At the PET-OMat-S (machine-learned potential) level, ordered In0.6Al0.4As0.6Sb0.4 (R3m) shows a volume of 29.8 Å³/atom.
According to LDA, Sc3Ge (Pm-3m) has a volume of 18.9 Å³/atom.
At the MACE-MPA-0 (machine-learned potential) level, SrPdP (I4_1md) ([100] axis strained uniaxially by -1.5%) shows a volume of 21.9 Å³/atom.
At the SevenNet-0+D3(BJ) (machine-learned potential) level, ordered GaTe0.25Se0.5S0.25 (Cm) shows a volume of 25.2 Å³/atom.
According to GFN1-xTB (tight binding), Zr3S2Se4 (R3) ([0001] axis strained uniaxially by -1%) (remark: doubtful: it relaxed to a cell whose proportions differ from the given one's by over 8%) has a volume of 23.4 Å³/atom.
At the HSE06 level, LaPt2Ag3 (P6/mmm) shows a volume of 20.1 Å³/atom.
At the mBEEF level, PdSnF6 (R-3) (+1.5% equibiaxial strain in (0001)) shows a volume of 16.0 Å³/atom.
At the LDA level, Hf3SnO8 (P-43m) shows a volume of 10.6 Å³/atom.
At the r²SCAN level, wolframite-type nickel(II) molybdate (P2/c) (-2% equibiaxial strain in (001)) (remark: not the ground state) shows a volume of 10.2 Å³/atom.
At the PET-MAD-S 1.6 (machine-learned potential) level, CdZn3Se4 (P-43m) shows a volume of 24.2 Å³/atom.
At the r²SCAN level, Sn4Si5Ge (Imm2) shows a volume of 25.9 Å³/atom.
At the optPBE-vdW level, Cr2Co (Fd-3m) shows a volume of 11.6 Å³/atom.
At the r2SCAN+rVV10 level, Sc2Ni2Ge (Immm) (+1% equibiaxial strain in (010)) shows a volume of 15.7 Å³/atom.
At the HISS level, Al5PBi2Sb2 (R3m) (+0.8% equibiaxial strain in (0001)) shows a volume of 28.4 Å³/atom.
At the HISS level, LaCaAuAg (F-43m) shows a volume of 26.4 Å³/atom.
According to PET-OMat-S (machine-learned potential), ZrNbSn2Sb2 (P4mm) has a volume of 23.2 Å³/atom.
At the PBEsol level, Y3ScGe4 (Cm) shows a volume of 21.2 Å³/atom.
At the PBEsol level, K2NbSbO6 (Fm-3m) shows a volume of 12.6 Å³/atom.
When unstrained HgS (P3221) is measured, the volume is 23.55 Å³/atom (diffraction). At the LDA level, cinnabar (HgS) (P3221) (+1.6% biaxial strain in the (11-20) plane) shows a volume of 22.4 Å³/atom.
At the HSE06 level, indium antimonate (I-4) shows a volume of 23.6 Å³/atom.
At the BLYP level, Ru3Ni (Pmm2) shows a volume of 13.8 Å³/atom.
At the r2SCAN0 level, Ca2AgCuAs2 (P-6m2) shows a volume of 21.2 Å³/atom.
According to WC, SrPdZn4 (F-43m) has a volume of 16.4 Å³/atom.
At the PBEsol level, CuIn3Sb2Te2 (P-4m2) ([100] axis strained uniaxially by -3%) shows a volume of 31.7 Å³/atom.
According to PBEsol, CaBi2HfO6 (R3) (-2.4% equibiaxial strain in (0001)) has a volume of 14.4 Å³/atom.
As measured, unstrained CuInS2 (I-42d) has a volume of 21.22 Å³/atom (diffraction). According to PET-MAD-S 1.6 (machine-learned potential), chalcopyrite copper indium disulfide (I-42d) (+1.5% equibiaxial strain in (001)) has a volume of 21.4 Å³/atom.
According to LAK, KCl2F (P4/mmm) has a volume of 23.8 Å³/atom.
According to PBEsol, La3YPd4O10 (Pm) has a volume of 13.3 Å³/atom.
At the rVV10 level, InSbTe3 (R3m) shows a volume of 33.3 Å³/atom.
According to PBEsol, ordered Sn0.25Si0.375Ge0.375 (Pm) ([001] axis strained uniaxially by -1%) has a volume of 24.1 Å³/atom.
At the HSEsol level, ordered Mg0.5Cd0.5S (P4/mmm) shows a volume of 18.6 Å³/atom.
According to r²SCAN, ordered K0.4Li0.6I (C2/m) has a volume of 34.9 Å³/atom.